Simulation summary

Ta6AuSb [P-4m2] / AM05 / DOS within ~0.4 eV of E_F: 0.935 states/eV per atom
RuNi3Al4 [P4/mmm], Pt substituting for Ni (next to 8 Al and 6 Ni), 1 in 12 / HSE06 / DOS within ~0.4 eV of E_F: 0.258 states/eV per atom
AlFeCo2 [Fm-3m, no. 225] / HSE06 / DOS within ~0.4 eV of E_F: 0.334 states/eV per atom / spin polarisation in the vicinity of the Fermi level: -23.07 % / largest local magnetic moment (spin contribution): 3.154 Bohr magnetons [lab value: CoFe0.5Al0.5 (Pm-3m): ordered moment 2.68 μB (film, 10 nm, for Fe, 300 K, XMCD sum rules)]
AuSrSi [P-6m2, no. 187] / LDA (remark: doubtful) / DOS within ~0.4 eV of E_F: 0.548 states/eV per atom
AlCuNi [I4mm, no. 107], neutral copper vacancy defect (VCu), 27-site supercell / PBEsol / DOS within ~0.4 eV of E_F: 0.474 states/eV per atom
GaZn3Ca2Ge4 [P-4m2, no. 115], neutral zinc vacancy defect (VZn) (5-fold site), 30-site supercell / r2SCAN+D3(BJ)-ATM / DOS within ~0.4 eV of E_F: 0.243 states/eV per atom
RhFe5Hf6 [C2/m, no. 12] / PBEsol / DOS within ~0.4 eV of E_F: 0.656 states/eV per atom / spin polarisation in the vicinity of the Fermi level: 22.33 % / largest local magnetic moment (spin contribution): 0.335 Bohr magnetons
SnScGe2 [Cmcm, no. 63] / LDA / DOS within ~0.4 eV of E_F: 0.512 states/eV per atom
AlB2-type MgB2 [P6/mmm] / BLYP / DOS within ~0.4 eV of E_F: 0.232 states/eV per atom
Sn4AsSeS2 [P2/m], neutral S vacancy (site 1 of 2), 32-atom cell / PBEsol / DOS within ~0.4 eV of E_F: 0.344 states/eV per atom
Ga4CuIr3Sr2 [P-4m2, no. 115], calcium at the strontium position (CaSr), 10% Ca substitution / PBEsol / DOS within ~0.4 eV of E_F: 0.452 states/eV per atom
Co2BaN2 [I4/mcm, no. 140], oxygen at the nitrogen position (ON), 1 in every 12 substituted / optB86b-vdW / DOS within ~0.4 eV of E_F: 0.364 states/eV per atom
NbMo3S4Se4 [P-6m2], Sb substituting for Mo (next to 3 S and 3 Se), 16.7% Sb / vdW-DF2 / DOS within ~0.4 eV of E_F: 0.313 states/eV per atom
Pd3PtTe8 [C2/m, no. 12], neutral platinum antisite on the palladium site (PtPd) (site 1 of 2), 36-site supercell / HSE06 / DOS within ~0.4 eV of E_F: 0.352 states/eV per atom
Pt4TiSe10 [P-3m1, no. 164], neutral platinum self-interstitial (Pt_i), 45-site supercell / HSE06+D3(BJ) / DOS within ~0.4 eV of E_F: 0.117 states/eV per atom
SnTa2 [I4/mmm, no. 139] / HSE06 / DOS within ~0.4 eV of E_F: 0.334 states/eV per atom